DFT results

With r2SCAN-L, we obtain for Ti₅Ge₃ (space group P6₃/mcm, #193) a lattice parameter along the a axis of 7.550 Å and a lattice parameter c of 5.200 Å. In the lab, it shows a = 7.552, c = 5.234 Å (Mn5Si3 type (D8_8), X-ray diffraction).
With revPBE+D3, we obtain for AgTaO3 (space group R3c) a mean atomic volume of 12 Å³ per atom. Experiment gives it a volume of 12.10 Å³/atom (diffraction).
With B3LYP, we obtain for ferroelectric Sn₂P₂S₆ (at the r²SCAN equilibrium geometry) (remark: it relaxed far from the starting structure) a calculated band gap E_g of 3.3 eV.
Calculations on CsCu2I3 (space group Cmcm) with DFT (LDA) yield a lattice parameter along the a axis of 9.928 Å, a unit-cell edge length b of 12.659 Å and a lattice parameter c of 5.959 Å. Experimentally, CsCu2I3 (Cmcm) has a = 10.505, b = 13.147, c = 6.072 Å (diffraction, on the paper's own axes).
Calculations on LiBaF3 (space group Pm-3m) with r2SCAN+rVV10 yield a mean atomic volume of 12 Å³ per atom.
With optB86b-vdW, we obtain for Heusler InMnCu₂ a lattice parameter along the a axis of 6.147 Å. In the lab, it shows a = 6.186 Å (L2_1 (Heusler)).
With BEEF-vdW, we obtain for zinc-blende AlAs (space group F-43m) a P-wave velocity of 5.82 km/s, a transverse elastic wave velocity of 3.39 km/s and a Debye temperature (Θ_D) of 387 K. Experiment gives AlAs (F-43m) a longitudinal speed of sound of 5.7 km/s (approximate, derived from GaAs/AlAs superlattice line frequencies with elastic model, along growth axis, Raman folded acoustic phonons) and a Debye temperature of 417 K (cubic, 300 K).
With DFT-HSE06, we obtain for SrCrO4 (space group P21/c) a calculated band gap E_g of 4.4 eV. When it is measured, the band gap is 2.45 eV (monazite-type, optical absorption).
Calculations on Cs2SnP2Se6 (space group P21/c) with r2SCAN+D4 yield a mean atomic volume of 34 Å³ per atom. Experimentally, it has a volume of 32.97 Å³/atom (293 K, diffraction).
With RPA, we obtain for antifluorite Rb2S (space group Fm-3m) (on the r2SCAN+rVV10 structure) a formation energy from the elements of -1.2 eV atom⁻¹. Experiment gives it a formation enthalpy of -83.2 kcal/mol, or -1.2 eV/atom (298 K).
Calculations on SbSeI (space group Pnma, #62) with HSEsol yield a highest phonon frequency as q → 0 including the nonanalytic term of 231 cm-1.
With DFT-HSE06, we obtain for orthorhombic PbBr₂ a mean atomic volume of 32 Å³ per atom. Experiment gives it a volume of 30.34 Å³/atom (diffraction).